First-principles data

Task: estimate the PBEsol+D3 result for AgAlS2 [R-3m].
Answer: volume 19.0 Å³ per atom
When AgAlS2 (P3m1) is measured, the volume is 18.14 Å³/atom (diffraction).

Q: What does PET-MAD-S 1.6 (machine-learned potential) give for rock-salt SrSe ((001) biaxial strain, ε = -1.2%)?
A: The volume is 30.2 Å³ per atom.
In experiments on unstrained SrSe (Fm-3m), the volume is 30.23 Å³/atom (diffraction).

Task: estimate the DFT-PBEsol result for CsTlO2 [R-3m] ((0001) biaxial strain, ε = -1.5%).
Answer: volume 17.6 Å³ per atom

Task: estimate the r2SCAN0 result for BeZn2Te3 [P3m1].
Answer: volume 26.4 Å³ per atom

Q: What does MS2 give for MgIn2ZnF6 [Fm-3m]?
A: The volume is 13.7 Å³ per atom.

Task: estimate the DFT-HSE06 result for Ga4NP3 [R3m].
Answer: volume 18.1 Å³ per atom

Task: estimate the PET-OMat-S+D3(BJ) (machine-learned potential) result for NaInSe2 [I-42d].
Answer: volume 29.4 Å³ per atom
Measurements on NaInSe2 (R-3m) find a volume of 23.79 Å³/atom (diffraction).

Task: estimate the r2SCAN+D3(BJ) result for RbNa2SbO4 [I-42m] ((001) biaxial strain, ε = +1%).
Answer: volume 16.7 Å³ per atom

Q: What does DFT-r2SCAN give for LuTiAl6 [P4/mmm]?
A: The volume is 16.7 Å³ per atom.

Task: estimate the DFT-HSE06 result for CGe2Pb5 [I-42m].
Answer: volume 29.8 Å³ per atom

Q: What does DFT-r2SCAN give for Na2PbHgCl6 [R3] (+1.5% uniaxial strain along [1-100])?
A: The volume is 27.0 Å³ per atom.

Q: What does DFT-HSE06 give for WCu [P6_3/mmc]?
A: The volume is 15.0 Å³ per atom.

Task: estimate the PET-MAD-S 1.6+D3(BJ) (machine-learned potential) result for K2S2O5 [P2_1/m] ((001) biaxial strain, ε = -2.25%).
Answer: volume 16.6 Å³ per atom
Measurements on unstrained K2S2O5 (P21/m) find a volume of 17.50 Å³/atom (diffraction).

Task: estimate the DFT (LDA) result for CaTiF6 [Fm-3m] (under uniaxial strain of +2% in the [110] direction).
Answer: volume 16.8 Å³ per atom
Experimentally, unstrained CaTiF6 (R-3m) has a volume of 16.99 Å³/atom (diffraction).

Q: What does DFT-r2SCAN give for CdZn4S2Te3 [R3m] ((10-10) biaxial strain, ε = -1.6%)?
A: The volume is 25.6 Å³ per atom.

Task: estimate the TM result for Cd2HfSnO6 [R3] ((0001) biaxial strain, ε = +3%).
Answer: volume 12.9 Å³ per atom

Task: estimate the DFT-r2SCAN result for Ba2CaB2Se5S [P1].
Answer: volume 27.1 Å³ per atom

Q: What does HISS give for RhSn2 [I4/mcm] ((001) biaxial strain, ε = +2%)?
A: The volume is 19.6 Å³ per atom.
Experiment gives unstrained RhSn2 (I4/mcm) a volume of 19.37 Å³/atom (diffraction).

Task: estimate the PET-OMat-S (machine-learned potential) result for V3TiRh2 [P4mm].
Answer: volume 14.1 Å³ per atom

Task: estimate the DFT-r2SCAN result for SrIn4 [I4/mmm].
Answer: volume 29.2 Å³ per atom

Task: estimate the Stillinger-Weber (force field) result for HgS [P6_3mc].
Answer: volume 25.1 Å³ per atom
In experiments on HgS (F-43m), the volume is 25.05 Å³/atom (diffraction).

Task: estimate the DFT-r2SCAN result for Ti2Rh [I4/mmm] (-0.5% biaxial strain in the (100) plane).
Answer: volume 15.1 Å³ per atom

Task: estimate the vdW-DF-cx result for SnCu [R-3m].
Answer: volume 18.4 Å³ per atom
In experiments on SnCu (P63/mmc), the volume is 19.33 Å³/atom (diffraction).

Task: estimate the DFT-HSE06 result for Ni2CuIn [P4/mmm].
Answer: volume 13.1 Å³ per atom